crystal	symmetry	case	method	remark	maximum zone-center phonon frequency (no LO-TO splitting) [1/cm]	observed
3C-silicon carbide	-	-	PBE	without LO-TO splitting	776	highest zone-centre phonon 797.5 cm⁻¹ (3C (zinc blende), 292 K, FTIR reflectance)
Mg2PI	R3m	-	vdW-DF2	without LO-TO splitting	383	-
BC2N	P2221	-	PBE	without LO-TO splitting	1225	-
AuCu3-type ScIn3	Pm-3m	-1.2% uniaxial strain parallel to [111]	PBEsol	without LO-TO splitting	196	-